DFT results

Crystal & Symmetry & Case & observed & Theory & Remark & Result \\
\hline
KCsS & Pnma, no. 62 & - & - & MS-PBEl & - & ΔHf -1.07 eV atom⁻¹ \\
In₂AsSb & P4̄m2, no. 115 & - & - & DFT-PBEsol & - & V/N 31.4 A^3/atom \\
Ba3SrNi2P2O12 & P-4m2 & - & - & DFT-PBEsol & doubtful: two programs disagree under PBEsol & R at 589 nm 19.01 %; optical extinction coefficient at a wavelength of 589 nm 1.043 \\
ScAgTe₂ & I4̄2d, no. 122 & - & - & DFT (r2SCAN) & - & ρ_calc 4.974 g/cm3; nearest-neighbor distance averaged over all atoms 2.803 Å; cell parameter a 6.471 Å; cell parameter along the c axis 13.01 Å; average distance from the Sc site to its 4 nearest neighbors 2.798 Å \\
NiCo₂Mo₃ & P6̄m2, no. 187 & on the lattice of Mo3Ru2Ni & - & DFT (r2SCAN) & - & magnetic moment 0.47 Bohr magnetons per atom \\
InNiZrLi & P4₂22, no. 93 & - & - & MACE-MPA-0 (machine-learned potential) & - & transverse sound velocity vt of the polycrystalline aggregate 2.367 km s⁻¹; elastic-constant Debye temperature TD 306.5 K \\
SrSiOSe₂ & P2₁2₁2₁, no. 19 & - & - & DFT (r2SCAN) & - & elastic-constant Debye temperature TD 264.2 K \\
Pb₃O₄ & Pbam, no. 55 & at 3 GPa & - & DFT (LDA) & - & effective mass of electrons 0.46 m₀ \\
VNbCu₂O₆ & R3, no. 146 & -3% uniaxial strain along [0001] & - & rev-vdW-DF2 & - & calculated lowest direct bandgap 0.800 eV \\
Ti6ZnSn & P4/mmm & -3% uniaxial strain along [001], other dimensions held & - & DFT (r2SCAN) & - & nearest-neighbor distance averaged over all atoms 2.822 Å; shortest center-to-vertex distance in the Zn coordination polyhedron 2.789 Å; longest center-to-vertex distance in the Zn coordination polyhedron 2.872 Å \\
Cu₃FrS₂ & P3̄m1, no. 164 & - & - & DFT-PBEsol & - & elastic constant C13 14.68 GPa; elastic constant C33 21.67 GPa; elastic constant C44 15.07 GPa; Voigt-Reuss-Hill Poisson ratio ν_VRH 0.291; longitudinal sound speed in the polycrystalline material 2.563 km s⁻¹; transverse sound velocity vt of the polycrystalline aggregate 1.392 km s⁻¹ \\
Cd₂K₂STeSe & Cm, no. 8 & -1.5% biaxial strain in the (001) plane & - & DFT (r2SCAN) & - & V/N 31.2 A^3/atom \\
C₄Cl₆ & C2/m, no. 12 & - & - & vdW-DF3-opt1 & - & effective mass of electrons 1.46 m₀ \\
27H-SiC & - & - & SiC (8-layer polytype, P63mc): band gap = 2.8 eV (optical) & hybrid DFT (HSE06) & - & calculated band gap 2.86 eV \\
C8H18N2Se4 & C2/m & on the lattice of C8H18N2S4 & - & r²SCAN+D3(BJ) & doubtful & hole effective mass (harmonic mean over directions) 2.998 m₀ \\
A15 V₃Si & Pm3̄n, no. 223 & - & formation enthalpy = -36.9 kcal/mol, or -0.4 eV/atom (298 K) & DFT-PBEsol & - & ΔHf -0.51 eV atom⁻¹ \\
TiY₃O₆ & R3, no. 146 & - & - & MS1 & - & magnetic moment 0.10 Bohr magnetons per atom \\
LaAu4Al3 & P4/mmm & - & - & r²SCAN+D3(BJ)-ATM+SOC & - & density of states within about 0.2 eV of the Fermi energy 0.489 states/eV per atom \\
GaAlCu₃NiHf₂ & P3m1, no. 156 & +0.75% biaxial strain in the (0001) plane & - & DFT (r2SCAN) & - & density of states within about 0.4 eV of the Fermi energy 0.391 states/eV per atom; strain energy per atom 1.457 meV/atom; average of the two in-plane principal stresses (tension taken as positive) 2.307 GPa \\
Cu₄HF₃ & Pm3̄m, no. 221 & - & - & MN12-L & - & effective mass of electrons 0.58 m₀ \\
Ag₂CaS₂ & P3̄m1, no. 164 & - & - & WC+SOC & - & hole effective mass (harmonic mean over directions) 0.343 m₀ \\
Hf2V3Co & R-3m & at 15 GPa & - & DFT (r2SCAN) & - & density of states within about 0.2 eV of the Fermi energy 0.665 states/eV per atom \\
ZrNbPd12Sb2 & I4/mmm & +1.6% uniaxial strain along [100] & - & DFT (r2SCAN) & - & cell parameter along the c axis 7.885 Å; ρ_calc 11.04 g/cm3; nearest-neighbor distance averaged over all atoms 2.777 Å; shortest center-to-vertex distance in the Zr coordination polyhedron 2.796 Å; longest center-to-vertex distance in the Zr coordination polyhedron 2.862 Å; average Poisson strain -0.579 % \\
Y₄S₃O₄ & Amm2, no. 38 & - & - & DFT-PBEsol & - & ΔHf -3.00 eV atom⁻¹ \\
NbScSrBaO₆ & R3, no. 146 & - & - & MACE-MPA-0 (machine-learned potential) & without LO-TO splitting & maximum zone-center phonon frequency (no LO-TO splitting) 766 cm-1 \\
Cu₈Ag & P3̄1m, no. 162 & +0.5% uniaxial strain along [1-100] & - & DFT (r2SCAN) & - & average Poisson strain -0.152 % \\
La2Pt2Pd4B & I4/mmm & +2% biaxial strain in the (001) plane & - & PET-MAD-S 1.6 (machine-learned potential) & - & strain energy per atom 7.099 meV/atom; average of the two in-plane principal stresses (tension taken as positive) 3.172 GPa \\
BiInSe₂ & R3m, no. 160 & +1.5% uniaxial strain along [1-100] & - & TASK & - & calculated lowest direct bandgap 0.751 eV \\
MgSe₂ & C2/c, no. 15 & - & - & DFT-PBEsol & - & ρ_calc 4.179 g/cm3; nearest-neighbor distance averaged over all atoms 2.502 Å; cell parameter a 9.987 Å; cell length b 4.046 Å; cell parameter along the c axis 7.380 Å; conventional-cell β 103.7 degrees \\
GaMn₃ & Pmm2, no. 25 & - & - & MACE-MPA-0 (machine-learned potential) & - & ΔHf -0.03 eV atom⁻¹ \\
GaBN2 & P3m1 & - & - & PET-MAD-S 1.6 (machine-learned potential) & - & Voigt–Reuss–Hill shear modulus 130.7 GPa; aggregate Young's modulus Y (VRH) 335.1 GPa; elastic constant C11 403.6 GPa; elastic constant C12 175.7 GPa; elastic constant C13 121.5 GPa; elastic constant C33 700.6 GPa \\
m-Nb₁₂O₂₉ & - & +1.6% biaxial strain in the (100) plane & - & DFT (r2SCAN) & - & longest center-to-vertex distance in the O coordination polyhedron 2.414 Å; out-of-plane strain normal to (100) -1.480 % \\